DFT results

| formula | space group | case | theory | remark | result | measured |
|---|---|---|---|---|---|---|
| GaAl3As4 | P-3m1 | -3.6% biaxial strain in the (11-20) plane | r2SCAN+rVV10 | - | density of states within about 0.2 eV of the Fermi level 0.240 states/eV per atom | - |
| RhCu | Cmmm | at 6 GPa | r2SCAN | - | volume 12.7 Å³/atom | - |
| fcc Al | - | (110) in-plane biaxial strain of -3.6%, no out-of-plane cell relaxation | PBE | - | calculated band gap 0.00 eV | unstrained Al (Fm-3m): band gap 0 eV (a metal, no gap) |
| hexagonal AgCl | P63mc | - | MACE-MPA-0+D3(BJ) (machine-learned potential) | - | lowest optical phonon at the zone centre (negative if imaginary) 10.50 cm⁻¹ | - |
| NiO | Fm-3m | - | PET-MAD-S 1.6 (machine-learned potential) | - | bulk modulus 225 GPa | bulk modulus 170.4 GPa (rhombohedrally distorted rock salt, single crystal, single-crystal x-ray diffraction under pressure) |
| ZrPtS2Se2 | - | sheet, +0.8% biaxial strain in its plane | r2SCAN | doubtful | ionization energy 6.23 eV | - |
| tetragonal RbGaCuN2 | P-4m2 | uniaxially strained by +2% along [001] | LDA | - | lattice constant a 3.635 Å; lattice constant c 6.287 Å; density 4.933 g/cm³; mean distance to the nearest neighbour 2.185 Å; shortest distance from Ga to its first shell of neighbours 1.995 Å; longest distance from Ga to its first shell of neighbours 1.995 Å | - |
| orthorhombic AlBN2 | Pmm2 | 2 GPa | r2SCAN+D3(BJ) | - | volume 11.0 Å³/atom | - |
| monoclinic Zr5CN4 | C2/m | -0.8% (100) biaxial strain | PBEsol | - | density of states within about 0.2 eV of the Fermi level 0.299 states/eV per atom; energy relative to the unstrained cell 2.598 meV/atom; mean in-plane stress, positive in tension -4.224 GPa | - |
| cubic ordered Ba0.5Sr0.5TiO3 | Fm-3m | - | LDA | - | calculated smallest direct gap 1.669 eV | Ba0.5Sr0.5TiO3 (alloy, Pm-3m): smallest direct gap 3.96 eV (film, optical transmittance) |
| monoclinic SnGe2O6 | C2 | +2% (010) biaxial strain | LDA | doubtful: it relaxed to a cell whose proportions differ from the given one's by over 8% | calculated band gap 2.25 eV | - |
| Sn2Si6C7Ge | P3m1 | - | PET-MAD-S 1.6 (machine-learned potential) | - | volume 12.8 Å³/atom | - |
| H2ZrWO6 | R-3 | - | PET-OMAD-S (machine-learned potential) | - | volume 9.1 Å³/atom | - |
| MgZnO2 | C2/m | - | r2SCAN | - | density 5.314 g/cm³; mean distance to the nearest neighbour 2.107 Å; lattice constant a 5.196 Å; lattice constant b 3.002 Å; lattice constant c 5.174 Å; β of the conventional cell 109.6 ° | - |
| BiSbTe3 | - | freestanding sheet | PBE | - | ionization energy 5.10 eV | - |
| monoclinic ZrNb7 | P2/m | - | GFN1-xTB (tight binding) | doubtful: it relaxed to a cell whose proportions differ from the given one's by over 8% | lowest optical phonon at the zone centre (negative if imaginary) 45.56 cm⁻¹ | - |
| Ga2SiO5 | Pnma | -2% biaxial strain in the (010) plane | GFN1-xTB (tight binding) | - | volume 11.8 Å³/atom | - |
| orthorhombic MnMoO4 | Cmmm | -0.5% (010) biaxial strain | LDA | - | volume 9.6 Å³/atom | unstrained MnMoO4 (C2/m): volume 14.23 Å³/atom (diffraction) |
| tetragonal InLiO | P4/mmm | +0.5% (001) biaxial strain | LDA | - | density of states within about 0.2 eV of the Fermi level 0.151 states/eV per atom; energy relative to the unstrained cell 0.361 meV/atom; mean in-plane stress, positive in tension 0.878 GPa | - |
| WMo | P4/mmm | - | PBE | - | formation energy 0.00 eV/atom | - |
| hexagonal ScMgGe | P63/mmc | - | PBE | - | density of states within about 0.2 eV of the Fermi level 0.412 states/eV per atom | - |
| tetragonal Li2PtH4 | I4/mmm | - | PBE | - | formation energy -0.47 eV/atom | - |
| Bi5SbSe9 | - | freestanding sheet | PET-OMAD-S (machine-learned potential) | - | formation energy -0.35 eV/atom | - |
| Li4ZrCO6 | C2 | - | r2SCAN | - | mean distance from the Zr site to its 3 nearest neighbours 1.953 Å | - |